DFT results

crystal; symmetry; case; theory; formation energy from the elements [eV atom⁻¹]; lab value
K3LiMgTi4Te9; No. 156; -; r2SCAN; -1.01; -
InTaS4; No. 91; -; r2SCAN+rVV10; -0.81; -
WReCo2; No. 38; -; r2SCAN; 0.29; -
CoNi2B; No. 62; -; PBEsol; -0.23; -
AgCo2InTe6; P21; -; r2SCAN+rVV10; -0.21; -
Pt2CuGa; No. 59; -; r2SCAN; -0.48; -
SrCoSb2S5; No. 140; -; r2SCAN; -0.68; -
CaZnSn2; P4/nmm; -; r2SCAN; -0.33; -
Ag2RhHfO5; No. 2; -; r2SCAN; -1.57; -
molybdenum (Mo); No. 213; no spin; r2SCAN; 0.36; -
AlB; R-3m; -; r2SCAN; 0.01; -
Fe6Al9Ge; No. 129; -; r2SCAN; -0.19; -
BaIr2O5; No. 63; -; r2SCAN; -1.44; -
Rb4CaCr3Cl12; No. 148; -; r2SCAN+rVV10; -2.04; -
InZr2SiN5; No. 130; -; r2SCAN; -1.12; -
GeMo2N4; No. 41; -; r2SCAN; -0.32; -
RuNF2; No. 14; -; r2SCAN+rVV10; -1.30; -
Au2Sc2SnS4; No. 164; -; r2SCAN+rVV10; -1.11; -
SrMo2O7; P4/mbm; -; r2SCAN; -2.36; -
Co3Cu5; Pmmm; -; r2SCAN; 0.07; -
CsFeO2; Cc; -; HSE06; -1.74; -
CoTe; F-43m; -; r2SCAN; 0.01; CoTe (P63/mmc): formation enthalpy = -38 kJ/mol (298 K)
TaCo2As3; Pn-3m; -; r2SCAN+rVV10; -0.11; -
germania (GeO2); No. 62; -; r2SCAN; -1.70; GeO2 (P3121): formation enthalpy = -550 kJ/mol (298 K, thermochemical tables)
CuFeSc2O5; No. 31; -; r2SCAN+U; -2.66; -
InWN3; No. 122; -; r2SCAN; -0.12; -
Ge2SiS6; No. 24; -; r2SCAN+rVV10; -0.52; -
Ca2PbSnTeSe3; Pmmm; -; r2SCAN; -1.32; -
K2ZnSn; No. 194; -; r2SCAN+rVV10; -0.17; -
CaAs2Se4; No. 15; -; r2SCAN; -0.65; -
bixbyite indium(III) oxide; No. 206; -; HSE06; -1.63; formation enthalpy = -221.3 kcal/mol (298 K)
GdAc5O8; No. 156; -; r2SCAN; -3.40; -